First-principles data

Calculations on AgAl [P-6m2] with GGA-PBEsol yield an atomic volume of 16.2 Å^3/atom. When AgAl (R-3m) is measured, the volume is 17.18 Å³/atom (diffraction).
With GGA-PBEsol, we obtain for Na2CdSnTe4 [I-42m] an atomic volume of 29.8 Å^3/atom.
Calculations on Sr3Ta2NbO9 [P-3m1] with r2SCAN+rVV10 yield an atomic volume of 13.0 Å^3/atom.
Calculations on ordered LiInTa0.5Nb1.5N4 [C222] with GGA-PBE yield an atomic volume of 11.1 Å^3/atom.
With GGA-PBE, we obtain for PtPdCo2SiGe3 [Pm] an atomic volume of 14.6 Å^3/atom.
Calculations on ordered ZnS0.5Te0.5 [R3m] with Stillinger-Weber (force field) yield an atomic volume of 24.3 Å^3/atom.
With PET-OMAD-S (machine-learned potential), we obtain for Ge3C [P3m1] an atomic volume of 16.9 Å^3/atom.
Calculations on HfGeZrTiO8 [P2] with GGA-PBEsol yield an atomic volume of 12.5 Å^3/atom.
Calculations on Ga8Al2AsP3Sb6 [P1] with PET-MAD-S 1.6+D3(BJ) (machine-learned potential) yield an atomic volume of 25.1 Å^3/atom.
With PET-OMat-S+D3(BJ) (machine-learned potential), we obtain for YTaBr7Cl [P1] an atomic volume of 32.1 Å^3/atom.
Calculations on TiSnSSe3 [Cm] with DFT-LDA yield an atomic volume of 22.5 Å^3/atom.
With PET-MAD-S 1.6 (machine-learned potential), we obtain for Zn6Se2STe3 [P31m] an atomic volume of 25.1 Å^3/atom.
Calculations on MgZn2O3 [C2] with PET-OMAD-S (machine-learned potential) yield an atomic volume of 11.8 Å^3/atom.
Calculations on Au [Im-3m] with GGA-PBE yield an atomic volume of 18.0 Å^3/atom. Measurements on Au (Fm-3m) find a volume of 16.88 Å³/atom (293 K, diffraction).
Calculations on SiGe [Imm2] with PET-OMat-S (machine-learned potential) yield an atomic volume of 21.9 Å^3/atom.
Calculations on EuSnN2 [P3m1] with GGA-PBE yield an atomic volume of 18.4 Å^3/atom.
Calculations on ordered Cd0.5Zn0.5Sn0.25Ge0.75O3 [R3] with GGA-PBE yield an atomic volume of 11.8 Å^3/atom.
With GGA-PBE, we obtain for B2 SrCd an atomic volume of 33.8 Å^3/atom. Measurements on it find a volume of 32.07 Å³/atom (diffraction).
Calculations on PtNi3 [C2/m] with GGA-PBE yield an atomic volume of 12.2 Å^3/atom.
With GGA-PBE, we obtain for Hf3WO8 [P-4m2] an atomic volume of 10.8 Å^3/atom.
Calculations on yttrium monoaluminate (YAlO3) [P3m1] with GGA-PBE yield an atomic volume of 12.6 Å^3/atom. Experimentally, YAlO3 (P63/mmc) has a volume of 12.34 Å³/atom (diffraction).
Calculations on Al2BP3 [Pm] with GGA-PBE yield an atomic volume of 17.6 Å^3/atom.
Calculations on ordered PbCdSnTe0.5Se2.5 [Cm] with GGA-PBEsol yield an atomic volume of 26.5 Å^3/atom.
With GGA-PBEsol, we obtain for YTi2S4I [P4/mmm] an atomic volume of 24.6 Å^3/atom.